Calculated properties

According to PET-OMat-S (machine-learned potential), ZnBaSiGe2 (#107) has a mean atomic volume of 22.4 Å3/atom.
At the N12 level, CuHg2GaSe4 (I-42m) shows a mean atomic volume of 25.4 Å3/atom.
According to PBEsol, LuK2RbBr6 (#146) has a mean atomic volume of 38.1 Å3/atom.
At the r²SCAN level, Bi2CoO6 (#162) shows a mean atomic volume of 12.6 Å3/atom.
According to SevenNet-l3i5+D3(BJ) (machine-learned potential), NaKO (#129) has a mean atomic volume of 16.2 Å3/atom.
At the HSE06 level, NiSr (#194) shows a mean atomic volume of 25.1 Å3/atom.
At the PET-OMAD-S (machine-learned potential) level, MgRbSbI6 (#149) (at p = 8 GPa) shows a mean atomic volume of 32.8 Å3/atom.
At the TM level, ZnIn3 (#221) shows a mean atomic volume of 22.1 Å3/atom.
According to PET-OMAD-S (machine-learned potential), MgBa (#51) has a mean atomic volume of 39.2 Å3/atom.
At the PBEsol level, Cd8S3SeTe4 (#156) shows a mean atomic volume of 29.7 Å3/atom.
According to PBEsol, CuCo2Nb3 (#164) has a mean atomic volume of 14.0 Å3/atom.
According to LDA, Al2Ga3InSb6 (#25) has a mean atomic volume of 28.8 Å3/atom.
At the r²SCAN level, ThSi2-type YSi2 (+1.5% equibiaxial strain in (110)) shows a mean atomic volume of 19.6 Å3/atom. Experiment gives unstrained YSi2 (P6/mmm) a volume of 17.71 Å³/atom (diffraction).
At the rMS-RPBEl level, NbMoCN (R3m) (at 10 GPa) shows a mean atomic volume of 10.5 Å3/atom.
According to r²SCAN, SnZnAg2S3Se (#8) has a mean atomic volume of 23.7 Å3/atom.
At the PBEsol level, Ga4InP2As3 (#160) (at p = 1 GPa) shows a mean atomic volume of 22.4 Å3/atom.